| Compound | Space group | Case | Method | Remark | Result | measured |
|---|---|---|---|---|---|---|
| PtPd3Ga4 | R3 | - | r2SCAN | - | DOS within ~0.4 eV of E_F 0.250 states/eV per atom | - |
| Cd3HgZnS5 | P1 | neutral Cd vacancy (site 3 of 3), 30-atom cell, from the pure elements | mBEEF | doubtful: it includes the strain energy of another functional's geometry | E_f 4.28 eV | - |
| TiMo3Ge8 | Pm | - | r2SCAN | - | average bond length from Ti to its 9 closest atoms 2.712 Å; average bond length from Mo to its 9 closest atoms 2.682 Å | - |
| rock-salt SnSe (110) | Fm-3m | 12.6 Å thick film | HSE03 | - | EA 3.94 eV | SnSe (orthorhombic (GeS-type, Pnma)): electron affinity = 4.03 eV ((100) face, photoemission plus optical absorption) |
| BeCd4SSe4 | R3m | - | PET-OMAD-S+D3(BJ) (machine-learned potential) | - | B_0 60 GPa | - |
| Sc2Fe2CSn2 (010) | C2/m | 6.7 Å thick film | PBEsol | - | DOS within ~0.2 eV of E_F 0.779 states/eV per atom; spin polarization ratio near the Fermi energy -12.88 %; max. atomic spin moment m_s 1.302 Bohr magnetons | - |
| TiAl2 (100) | Pmmn | 4.6 Å thick film | LDA | - | electron work function 4.02 eV | - |
| TaNb3Ti2C6 | C2/m | - | MACE-MPA-0 (machine-learned potential) | - | ΔH_f -0.71 eV/atom | - |
| WCr5 (110) | C2/m | 11.0 Å thick film | HSE12s | - | electron work function 4.13 eV | - |
| Co2ZnSi | Fm-3m | (110) surface, 3.9 Å film | r2SCAN | - | specific surface energy 1.93 J/m2 | - |
| Ti2GaC MAX phase | P63/mmc | (10-10) surface, 13.2 Å film | LDA | - | electron work function 3.75 eV | - |
| Ba2MgAu3Zn4 | P-4m2 | Mn substituting for Mg, 1 in 4 | PBEsol | - | substitution energy 1.35 eV | - |
| Cd5Zn3Se8 | Cm | - | r2SCAN+D4 | - | computed largest gap near E_F 1.222 eV; computed energy separation between the highest filled and lowest empty states 1.222 eV | - |
| In5GaAl2As8 | Pm | neutral missing indium atom (site 3 of 5), simulation box of 32 atoms | r2SCAN+D4 | doubtful: the moment doesn't fit the electron count, so bands are partly filled on this k-mesh | net spin magnetic moment per cell 1.889 Bohr magnetons; max. atomic spin moment m_s 0.377 Bohr magnetons | - |
| IrPdGe2 (100) | Pmn21 | 3.6 Å thick film | HISS+SOC | doubtful: it includes the strain energy of another functional's geometry | specific surface energy 1.35 J/m2 | - |
| PbMgAsO4F | C2/c | - | HSE06 | - | harmonic average of the effective mass of holes over crystal directions 1.867 m_0 | - |
| Zr2ZnIn | Pmmm | - | r2SCAN | - | average volume per atom 20.2 Å³ per atom | - |
| Ru2CoAl3 | P4/nmm | neutral aluminum antisite on the ruthenium site (site 2 of 2), simulation box of 24 atoms | PBEsol | - | DOS within ~0.4 eV of E_F 0.397 states/eV per atom | - |
| ScAl5N6 (10-10) | P31m | 9.6 Å thick film | HSE06 | - | computed lowest direct bandgap 4.299 eV | - |
| Sr2AlGeAs (100) | P21/m | 14.6 Å thick film | optB86b-vdW | - | ionization potential (IP) 3.20 eV | - |
| Ra2Sn | Fm-3m | - | SCAN+rVV10 | doubtful: it includes the strain energy of another functional's geometry | ΔH_f -0.55 eV/atom | - |
| Cu3AsS2Se2 | C2 | - | r2SCAN | - | lattice parameter along the a axis 12.01 Å; lattice parameter b 5.402 Å; unit cell dimension c 5.420 Å | - |
| YScB4 | P6/mmm | neutral carbon interstitial defect, simulation box of 24 atoms | PBEsol | - | DOS within ~0.4 eV of E_F 0.286 states/eV per atom | - |
| CrF5 | C2/c | neutral copper interstitial defect, simulation box of 36 atoms | r2SCAN+rVV10 | - | largest atomic shift in the host crystal 0.240 Å | - |
| LaAuCu4 | F-43m | neutral Cu-on-Au antisite, 24-atom cell, from the pure elements | SevenNet-0 (machine-learned potential) | - | E_f 0.92 eV | - |
| LaTi3O7 | P21/m | nitrogen on the oxygen site (site 5 of 7), site fraction 1/28 | HSE06 | doubtful: the cell isn't fully relaxed | DOS within ~0.4 eV of E_F 0.069 states/eV per atom | - |
| PuIr2Si2 (100) | P4/nmm | 8.2 Å thick film | r2SCAN | not the ground state | specific surface energy 1.73 J/m2 | - |
| In4GaAsSb4 (010) | Imm2 | 9.0 Å thick film | r2SCAN | - | EA 3.98 eV | - |
| Nb3Rh | Pm-3n | arsenic on the rhodium site, site fraction 1/8 | HSE06 | - | substitution energy -0.20 eV | - |
| GeS2 | I-42d | Au substituting for Ge, 1 in 10 | HSE06 | doubtful: it includes the strain energy of another functional's geometry | substitution energy 3.81 eV | - |
| Mg3IrZn8 | Cm | neutral Zn vacancy (site 3 of 4), 36-atom cell, from the pure elements | PET-MAD-S 1.6 (machine-learned potential) | doubtful: a label or description may not fit the structure that was computed | E_f 0.19 eV | - |
| CmO2 | Fm-3m | - | LDA+U | - | average volume per atom 13.0 Å³ per atom | - |